Calculated properties

Experiment gives WSSe (P3m1) an optical gap of 1.84 eV (film, 1 layer, photoluminescence band centre). At the DFT (PBE) level, a neutral sulfur vacancy (V_S) in WSSe in P-3m1 (24-atom cell) shows a calculated max. energy gap near E_F of 0.455 eV and a calculated HOMO-LUMO gap of 0.455 eV.

According to r²SCAN+D4, Al2Ga2SiO8 in C2/m (remark: doubtful) has a harmonic mean of the directional hole effective masses of 4.111 mₑ.

At the LDA+U level, VNbBi2O8 in I-4m2 shows a cell volume per atom of 14.9 Å^3/atom.

At the MACE-MPA-0 (machine-learned potential) level, a neutral arsenic vacancy (V_As) (next to 4 Ga) in Ga2InNAs2 in P3m1 (24-atom cell, from the pure elements) shows a defect formation enthalpy ΔH_f of 2.47 eV.

At the DFT (PBEsol) level, a (101) slab of Sn2Ru in I4/mcm (4.2 Å film) shows a γ_surf of 1.14 J/m2.

At the PBE+D3(BJ) level, a sheet of WMoS3Te in Pmn21 (1 layer) shows a cleaving energy of 0.58 J/m2.

At the rVV10 level, FeMnCl4 in C2/m shows an average interlayer spacing of 5.779 Å.

At the DFT (PBEsol) level, a (100) slab of TiSiGe in C2/m (20.6 Å film) shows an electron work function of 4.24 eV.

At the DFT-LDA level, GaIn3Se3S in Pm shows a calculated E_g of 0.22 eV.

At the PBE0 level, a 2D slab of GeBiInTe4 (under +1% of biaxial strain in its plane) (remark: doubtful) shows an E_vac − E_VBM of 5.68 eV.

According to DFT (PBEsol), a 2D slab of Ga6TeS2Se3 (remark: doubtful: the cell and its end members may not have kept one structure) has a mixing enthalpy ΔH_mix with respect to Ga2TeSe and Ga2SSe in the same 2D structure of -9.738 meV per atom.

Measurements on CdTe (F-43m) find an electron affinity of 4.28 eV (p-type). According to DFT (PBEsol), a (110) slab of CdTe (4.6 Å film) has an electron affinity χ of 3.41 eV.

At the r²SCAN+rVV10 level, the (11-20) surface of MgZnO2 in P3m1 (9.9 Å film) shows an E_vac − E_VBM of 5.99 eV.

According to rev-vdW-DF2, YCl in R-3m has a cell volume per atom of 27.4 Å^3/atom.

According to DFT-LDA, Co4MgCaS8 in F-43m has a cell volume per atom of 16.5 Å^3/atom.

According to DFT (PBE), In4As3P in P-43m (remark: doubtful) has a Θ_D (elastic) of 213.4 K.